Formula; Symmetry; System; Theory; Result; lab value
MgSnP2O8; C2/m, no. 12; -; DFT (PBEsol); electron effective mass m* 0.55 m₀; -
titanium chromium nitride Ti4CrN5; R-3m, no. 166; -; PET-OMat-S (machine-learned potential); "polycrystalline shear modulus in the Voigt-Reuss-Hill approximation 142.6 GPa; Hill-averaged Young's modulus 360.7 GPa; C11 453.0 GPa; C12 160.5 GPa; C13 169.8 GPa; C33 397.6 GPa"; -
WC-type zirconium monotelluride; -; -3% [1-100] uniaxial strain; DFT (PBEsol); mean atomic volume 23.1 Å³ per atom; unstrained ZrTe (P-6m2): volume 23.68 Å³/atom (diffraction)
ScCo2 intermetallic; Fd-3m, no. 227; at the lattice parameters of UCo2; DFT (PBEsol); "near-Fermi-level density of states (DOS, window half-width ≈ 0.2 eV) 1.257 states/eV per atom; spin polarization near EF -34.21 %; maximum atom-resolved spin moment 0.971 μ_B"; -